Computed values

As measured, MgTi2O5 (Cmcm) has a volume of 11.37 Å³/atom (diffraction).
Q: What does LDA give for karrooite (magnesium dititanate) [Cmcm, orthorhombic]?
A: The volume is 11 Å³ per atom.

Task: estimate the PBEsol result for CdMgZn2O4 [Amm2, orthorhombic].
Answer: volume 13 Å³ per atom

Task: estimate the SevenNet-0 (machine-learned potential) result for PtCuAl3 [P3m1, trigonal].
Answer: volume 16 Å³ per atom

Q: What does MACE-MPA-0 (machine-learned potential) give for Rh3Te4 [C2/m]?
A: The volume is 23 Å³ per atom.

Task: estimate the PBEsol result for Cd4SSeTe2 [Pmm2, orthorhombic].
Answer: volume 30 Å³ per atom

Task: estimate the PET-OMat-S (machine-learned potential) result for Ti2HfCN2 [Imm2, orthorhombic].
Answer: volume 11 Å³ per atom

Task: estimate the PBE+D3(BJ) result for W3MoS4O4 [Cm, monoclinic].
Answer: volume 15 Å³ per atom

Q: What does PET-MAD-S 1.6 (machine-learned potential) give for TlZn3 [Immm, orthorhombic]?
A: The volume is 19 Å³ per atom.

Task: estimate the PBEsol result for lithium indium oxide [R-3m, rhombohedral].
Answer: volume 11 Å³ per atom

Q: What does PET-OMAD-S (machine-learned potential) give for PtNiAl2 [Pmn21]?
A: The volume is 14 Å³ per atom.

Q: What does PBE give for GaAl2As3 [Imm2]?
A: The volume is 24 Å³ per atom.

Task: estimate the PET-OMat-S (machine-learned potential) result for TaNb5W6 [Cm, monoclinic].
Answer: volume 17 Å³ per atom

As measured, GaAs (F-43m) has a volume of 22.59 Å³/atom (diffraction).
Task: estimate the GFN1-xTB (tight binding) result for ZB gallium arsenide.
Answer: volume 24 Å³ per atom

Task: estimate the revPBE result for Mg6SeSTe4 [C2/m, monoclinic].
Answer: volume 25 Å³ per atom

Task: estimate the PBEsol result for InAl2Sb3 [I-4m2, tetragonal].
Answer: volume 31 Å³ per atom

Q: What does PBE give for In3Al2P5 [Imm2, orthorhombic]?
A: The volume is 24 Å³ per atom.

Q: What does MACE-MPA-0+D3(BJ) (machine-learned potential) give for In5P4As [Imm2, orthorhombic]?
A: The volume is 26 Å³ per atom.

When InP (F-43m) is measured, the volume is 25.27 Å³/atom (diffraction).
Task: estimate the PET-OMat-S (machine-learned potential) result for zinc-blende indium phosphide [F-43m, cubic].
Answer: volume 26 Å³ per atom

Q: What does PBEsol give for Y2Sc3InAl2N8 [Pm]?
A: The volume is 11 Å³ per atom.

Q: What does GFN1-xTB (tight binding) give for wurtzite aluminum phosphide?
A: The volume is 22 Å³ per atom.

Q: What does r2SCAN give for CdPbSSe [I-4m2]?
A: The volume is 25 Å³ per atom.

Q: What does PET-OMAD-S+D3(BJ) (machine-learned potential) give for β-germanium nitride?
A: The volume is 12 Å³ per atom.

Task: estimate the PBE result for Cu2InAlO4 [Pnnm, orthorhombic].
Answer: volume 12 Å³ per atom

When AuGa2 (Fm-3m) is measured, the volume is 18.57 Å³/atom (diffraction).
Task: estimate the PET-OMAD-S (machine-learned potential) result for AuGa2 [Fm-3m, cubic].
Answer: volume 19 Å³ per atom